{"formula": "Sr2AlNbO6 (strontium aluminum niobate)", "sg": "I4/m", "case": "+1.2% strain applied along the [110] axis", "xc": "GGA-PBEsol", "cell length c [Å]": 7.747, "mass per unit volume [g/cc]": 5.519, "average nearest-neighbor distance ⟨dNN⟩ [Å]": 2.072, "minimum distance from Al to its nearest neighbors [Å]": 1.899, "largest Al–ligand distance in the first coordination shell [Å]": 1.939, "avg. transverse strain εT [%]": -0.304}
{"formula": "CaHgO2", "sg": "R-3m", "case": "+1.5% uniaxial strain along [11-20]", "xc": "HSE", "cell length c [Å]": 18.73, "mass per unit volume [g/cc]": 6.367, "average nearest-neighbor distance ⟨dNN⟩ [Å]": 2.075, "minimum distance from Ca to its nearest neighbors [Å]": 2.378, "largest Ca–ligand distance in the first coordination shell [Å]": 2.392, "avg. transverse strain εT [%]": -0.323}
{"formula": "TeO3 (tellurium trioxide)", "sg": "R-3c", "case": "+1.6% (10-10) biaxial strain", "xc": "r²SCAN", "cell length c [Å]": 13.29, "mass per unit volume [g/cc]": 6.170, "average nearest-neighbor distance ⟨dNN⟩ [Å]": 1.923, "minimum distance from Te to its nearest neighbors [Å]": 1.922, "largest Te–ligand distance in the first coordination shell [Å]": 1.931, "strain along the (10-10) plane normal [%]": -0.817, "lab value": "unstrained TeO3 (R-3c): a = 4.9, c = 13.02 Å (powder X-ray diffraction), density 5.08 g/cm³ (288 to 298 K)"}
{"formula": "TiSi2C3", "sg": "P3m1", "case": "+0.5% biaxial strain in the (10-10) plane", "xc": "r²SCAN", "cell length c [Å]": 7.907, "mass per unit volume [g/cc]": 3.422, "average nearest-neighbor distance ⟨dNN⟩ [Å]": 1.916, "minimum distance from Ti to its nearest neighbors [Å]": 1.989, "largest Ti–ligand distance in the first coordination shell [Å]": 2.092, "strain along the (10-10) plane normal [%]": -0.239}
{"formula": "Li2TeSeO6F2", "sg": "Cm", "xc": "r²SCAN+D3(BJ)", "remark": "doubtful: two programs disagree under rVV10", "cell length c [Å]": 4.621}
{"formula": "rhombohedral BTO", "case": "+1.5% strain applied along the [11-20] axis", "xc": "r²SCAN", "cell length c [Å]": 6.972, "mass per unit volume [g/cc]": 5.917, "average nearest-neighbor distance ⟨dNN⟩ [Å]": 2.070, "minimum distance from Ti to its nearest neighbors [Å]": 1.867, "largest Ti–ligand distance in the first coordination shell [Å]": 2.205, "avg. transverse strain εT [%]": -0.357, "lab value": "unstrained BaTiO3 (P4mm): density 6012 kg/m³; unstrained BaTiO3 (rhombohedral, R3m): a = 5.656, c = 6.951 Å (hexagonal axes)"}
{"formula": "Se2S", "sg": "C2", "case": "-1.2% biaxial strain in the (010) plane", "xc": "r²SCAN+D3(BJ)", "cell length c [Å]": 4.750, "mass per unit volume [g/cc]": 4.042, "average nearest-neighbor distance ⟨dNN⟩ [Å]": 2.224, "minimum distance from Se to its nearest neighbors [Å]": 2.224, "largest Se–ligand distance in the first coordination shell [Å]": 2.377, "strain along the (010) plane normal [%]": 1.535}
{"formula": "gamma-H4NBr", "case": "+0.75% strain applied along the [100] axis", "xc": "HSE06+D3", "cell length c [Å]": 4.107, "mass per unit volume [g/cc]": 2.411, "average nearest-neighbor distance ⟨dNN⟩ [Å]": 1.254, "minimum distance from H to its nearest neighbors [Å]": 1.032, "largest H–ligand distance in the first coordination shell [Å]": 1.032, "avg. transverse strain εT [%]": -0.223, "lab value": "unstrained H4NBr (CsCl type, Pm-3m): density 2.43 g/cm³; unstrained H4NBr (tetragonal, PH4I type, P4/nmm): a = 5.697, c = 4.046 Å (128 K)"}
{"formula": "BaSnHgO2Cl2", "sg": "Cm", "xc": "GGA-PBEsol", "remark": "doubtful", "cell length c [Å]": 7.984}
{"formula": "rutile WO2", "sg": "P42/mnm", "case": "+1% biaxial strain in the (100) plane", "xc": "r²SCAN", "cell length c [Å]": 2.699, "mass per unit volume [g/cc]": 10.78, "average nearest-neighbor distance ⟨dNN⟩ [Å]": 1.968, "minimum distance from W to its nearest neighbors [Å]": 1.968, "largest W–ligand distance in the first coordination shell [Å]": 2.049, "strain along the (100) plane normal [%]": -1.127, "lab value": "unstrained WO2 (MoO2 type, monoclinic, P21/c): density 10.82 g/cm³ (X-ray)"}
{"formula": "VReAs", "sg": "P4/nmm", "xc": "r²SCAN", "remark": "doubtful: two programs disagree under PBEsol", "cell length c [Å]": 5.999}
{"formula": "Ca4Cl5F3", "sg": "Pm", "xc": "r²SCAN", "remark": "doubtful: two programs disagree under PBEsol", "cell length c [Å]": 8.995}
{"formula": "CsKWO2F4", "sg": "Cm", "case": "+3% (001) biaxial strain", "xc": "r²SCAN", "remark": "doubtful: two programs disagree under PBEsol", "cell length c [Å]": 4.923, "minimum distance from O to its nearest neighbors [Å]": 1.785, "strain along the (001) plane normal [%]": -1.074}
{"formula": "CdPbF6", "sg": "R-3", "case": "+3% (0001) biaxial strain", "xc": "r²SCAN", "cell length c [Å]": 14.99, "mass per unit volume [g/cc]": 5.559, "average nearest-neighbor distance ⟨dNN⟩ [Å]": 2.095, "minimum distance from F to its nearest neighbors [Å]": 2.077, "largest F–ligand distance in the first coordination shell [Å]": 2.222}
{"formula": "NiAuPb2", "sg": "P-3m1", "case": "-3.6% (10-10) biaxial strain", "xc": "r²SCAN", "cell length c [Å]": 5.115, "mass per unit volume [g/cc]": 13.06, "average nearest-neighbor distance ⟨dNN⟩ [Å]": 2.639, "minimum distance from Pb to its nearest neighbors [Å]": 2.719, "largest Pb–ligand distance in the first coordination shell [Å]": 2.938, "strain along the (10-10) plane normal [%]": 4.986}
{"formula": "WSi", "sg": "P4/nmm", "case": "-1% strain applied along the [100] axis", "xc": "r²SCAN", "cell length c [Å]": 5.590, "mass per unit volume [g/cc]": 12.63, "average nearest-neighbor distance ⟨dNN⟩ [Å]": 2.563, "minimum distance from Si to its nearest neighbors [Å]": 2.563, "largest Si–ligand distance in the first coordination shell [Å]": 3.179, "avg. transverse strain εT [%]": 0.293}